{"formula": "MgZnO2", "sg": "P3m1", "case": "(11-20) surface, 9.8 Å film", "xc": "DFT (LDA)", "ionization potential (IP) [eV]": 6.02}
{"formula": "Pt2HfSSe5", "sg": "Cm", "case": "freestanding sheet, 2 monolayers", "xc": "HSE06@PBE", "remark": "doubtful: the cells may differ in a second way, such as a distortion that only some of them made, so their differences needn't come from the stated change", "ionization potential (IP) [eV]": 5.64}
{"formula": "orthorhombic ZnGeN2", "sg": "Pna21", "case": "(100) surface, 5.4 Å film", "xc": "HSE06@PBE", "ionization potential (IP) [eV]": 6.67}
{"formula": "CoSbS", "sg": "P213", "case": "(0 0 1) surface, 8.8 Å thick film", "xc": "hybrid DFT (HSE06)", "remark": "doubtful: the step to a band edge, which was taken from another method's bands, may not hold here", "ionization potential (IP) [eV]": 5.42}
{"formula": "brucite (MgH2O2)", "case": "freestanding sheet, 3 monolayers", "xc": "DFT (LDA)", "ionization potential (IP) [eV]": 4.57}
{"formula": "TiO2-II", "sg": "Pbcn", "case": "(0 0 1) surface, 7.3 Å thick film", "xc": "hybrid DFT (HSE06)", "ionization potential (IP) [eV]": 7.70, "measured": "TiO2 (P42/mnm): ionisation energy 7.36 eV (single crystal, (001) face, photoelectron spectroscopy)"}
{"formula": "ZrTiSeSO4", "case": "sheet", "xc": "HSEsol", "remark": "doubtful", "ionization potential (IP) [eV]": 6.39}
{"formula": "monoclinic InGaO3", "sg": "C2/m", "case": "(100) surface, 19.1 Å film", "xc": "HSE06@PBE", "remark": "doubtful: the step to a band edge, which was taken from another method's bands, may not hold here", "ionization potential (IP) [eV]": 7.93}
{"formula": "zinc-blende GaP", "case": "(1 1 0) surface, 7.8 Å thick film", "xc": "HSE06@PBE", "ionization potential (IP) [eV]": 5.82, "measured": "ionisation energy 5.95 eV ((110) face)"}
{"formula": "AlIn2NP2", "sg": "P3m1", "case": "(11-20) surface, 3.8 Å thick film", "xc": "RPBE", "ionization potential (IP) [eV]": 5.47}
{"formula": "Sb2Te3", "sg": "Pnma", "case": "freestanding sheet, 1 monolayer", "xc": "PBE+D3(BJ)", "ionization potential (IP) [eV]": 4.79}
{"formula": "Bi4Te5S", "case": "freestanding sheet", "xc": "PBE+rVV10L", "remark": "doubtful", "ionization potential (IP) [eV]": 5.43}
{"formula": "SnGeSb4Te8", "sg": "P2/m", "case": "freestanding sheet, 1 monolayer", "xc": "DFT (LDA)", "ionization potential (IP) [eV]": 4.79}
{"formula": "3R-MoTe2", "case": "freestanding sheet, 2 monolayers", "xc": "r²SCAN+rVV10", "remark": "doubtful", "ionization potential (IP) [eV]": 5.09, "measured": "MoTe2 (P63/mmc): ionisation energy 4.9 eV ((0001) face, photoemission)"}
{"formula": "Sn2ZrHfS8", "sg": "Pm", "case": "freestanding sheet, 2 monolayers", "xc": "DFT (LDA)", "ionization potential (IP) [eV]": 6.74}
{"formula": "zircon-type LuVO4", "sg": "I41/amd", "case": "(110) surface, 7.4 Å film", "xc": "hybrid DFT (HSE06)", "ionization potential (IP) [eV]": 8.69}
{"formula": "CdHgZnSe3", "sg": "P3m1", "case": "(11-20) surface, 6.3 Å film", "xc": "hybrid DFT (HSE06)", "ionization potential (IP) [eV]": 6.10}
{"formula": "InN", "case": "film with its surfaces parallel to the (110) planes, with a thickness of about 11 Å", "xc": "DFT (PBE)", "ionization potential (IP) [eV]": 5.21}
{"formula": "wurtzite GaN", "sg": "P63mc", "case": "(10-10) surface, 11.2 Å film", "xc": "DFT (PBE)", "ionization potential (IP) [eV]": 5.66, "measured": "GaN (P63mc): ionisation energy 7.5 eV (p-type; sum of electron affinity and band gap)"}
{"formula": "Ag2GeS3", "sg": "Cmc21", "case": "(0 1 0) surface, 3.5 Å thick film", "xc": "DFT (PBEsol)", "ionization potential (IP) [eV]": 5.42}
{"formula": "γ-CuBr", "sg": "F-43m", "case": "(1 1 0) surface, 15.8 Å thick film", "xc": "revPBE+U", "remark": "doubtful: the cells may differ in a second way, such as a distortion that only some of them made, so their differences needn't come from the stated change", "ionization potential (IP) [eV]": 5.53}
{"formula": "Sn2HfS5Se", "sg": "Cm", "case": "freestanding sheet, 1 monolayer", "xc": "rev-vdW-DF2", "ionization potential (IP) [eV]": 6.31}
{"formula": "NbYO4", "sg": "P21", "case": "(1 0 0) surface, 10.2 Å thick film", "xc": "HSE06@PBE", "ionization potential (IP) [eV]": 7.98}
{"formula": "monoclinic HfO2", "sg": "P21/c", "case": "(001) surface, 10.5 Å film", "xc": "DFT (LDA)", "ionization potential (IP) [eV]": 7.52}